r2SCAN+U predicts that A-site-ordered perovskite Al4Mn3YO12 has an enthalpy of formation of -2.98 eV atom⁻¹. r2SCAN+rVV10 predicts that C$_{10}$H$_{16}$Cl$_{2}$N$_{4}$O$_{8}$ (P$\bar{1}$) has an enthalpy of formation of -0.17 eV atom⁻¹. DFT (r2SCAN) predicts that Hf$_{3}$Re$_{2}$Tl (P4/mmm) has an enthalpy of formation of -0.30 eV atom⁻¹. r2SCAN+rVV10 gives C11H10O2 (P-1) an enthalpy of formation of -0.20 eV atom⁻¹. As measured, Re2O7 (P212121) has a formation enthalpy of -1240 kJ/mol, or -1.428 eV per atom. r2SCAN+rVV10 gives Re2O7 (P212121) an enthalpy of formation of -1.65 eV atom⁻¹. DFT (r2SCAN) predicts that SrCe$_{2}$ZnN$_{4}$ (Cmcm) has an enthalpy of formation of -1.24 eV atom⁻¹. DFT (r2SCAN) gives AcPdPt$_{2}$Ga$_{2}$ (P$\bar{3}$m1) an enthalpy of formation of -0.99 eV atom⁻¹. DFT (r2SCAN) gives Ba$_{2}$Zn$_{3}$In$_{4}$Ga (P$\bar{4}$m2) an enthalpy of formation of -0.42 eV atom⁻¹. r2SCAN+U gives MnCr$_{2}$VO$_{8}$ (Cmmm) an enthalpy of formation of -2.12 eV atom⁻¹. r2SCAN+rVV10 predicts that SrIn$_{2}$Bi (P4/mmm) has an enthalpy of formation of -0.49 eV atom⁻¹. r2SCAN+rVV10 gives C13H20O3 (P-1) an enthalpy of formation of -0.28 eV atom⁻¹. DFT (r2SCAN) predicts that BaIrAl$_{6}$ (P4/mmm) has an enthalpy of formation of -0.46 eV atom⁻¹. DFT (r2SCAN) predicts that Ba$_{2}$ScPuO$_{6}$ (Fm$\bar{3}$m) has an enthalpy of formation of -3.37 eV atom⁻¹. DFT (r2SCAN) predicts that La$_{4}$CeTh$_{3}$N$_{8}$ (R$\bar{3}$m) has an enthalpy of formation of -1.68 eV atom⁻¹. DFT (r2SCAN) gives LiY6Al5 (Cmmm) an enthalpy of formation of -0.41 eV atom⁻¹. r2SCAN+rVV10 gives CsCuSeBr$_{6}$ (C2) an enthalpy of formation of -0.58 eV atom⁻¹. DFT (r2SCAN) predicts that LaGa$_{6}$Al (P4/mmm) has an enthalpy of formation of -0.34 eV atom⁻¹. DFT (r2SCAN) gives Sc$_{4}$Rh$_{2}$PdIn (R$\bar{3}$m) an enthalpy of formation of -0.83 eV atom⁻¹. DFT (r2SCAN) predicts that LaRh$_{2}$Ge$_{2}$ (I4/mmm) has an enthalpy of formation of -0.97 eV atom⁻¹. DFT (r2SCAN) predicts that NaLaW$_{2}$O$_{8}$ (I$\bar{4}$) has an enthalpy of formation of -2.75 eV atom⁻¹. r2SCAN+rVV10 predicts that Nb$_{2}$PdSe$_{6}$ (C2/m) has an enthalpy of formation of -0.81 eV atom⁻¹. r2SCAN+rVV10 predicts that C$_{13}$H$_{18}$BrNO$_{2}$S (P$\bar{1}$) has an enthalpy of formation of -0.19 eV atom⁻¹. r2SCAN+U predicts that Tl2NpO2Cl4 (C2/m) has an enthalpy of formation of -1.84 eV atom⁻¹. r2SCAN+rVV10 predicts that CrZr$_{6}$I$_{12}$ (R$\bar{3}$) has an enthalpy of formation of -0.99 eV atom⁻¹. DFT (r2SCAN) gives YNiGaGe$_{2}$ (Cmmm) an enthalpy of formation of -0.60 eV atom⁻¹. DFT (r2SCAN) predicts that Cu$_{2}$RhF$_{6}$ (Pnnm) has an enthalpy of formation of -1.67 eV atom⁻¹. DFT (r2SCAN) predicts that YPdIn$_{2}$ (Cmcm) has an enthalpy of formation of -0.76 eV atom⁻¹. DFT (r2SCAN) predicts that LaNiSi$_{3}$ (Cmmm) has an enthalpy of formation of -0.64 eV atom⁻¹. r2SCAN+rVV10 predicts that C11H14N2OS (P-1) has an enthalpy of formation of -0.17 eV atom⁻¹. DFT (r2SCAN) predicts that Sc$_{5}$Ru$_{4}$Pd (P4/mmm) has an enthalpy of formation of -0.68 eV atom⁻¹. DFT (r2SCAN) gives La$_{11}$Pd$_{4}$Ge$_{6}$ (C2/m) an enthalpy of formation of -0.90 eV atom⁻¹. r2SCAN+rVV10 gives K$_{2}$Hf(OH)$_{6}$ (R$\bar{3}$) an enthalpy of formation of -1.84 eV atom⁻¹.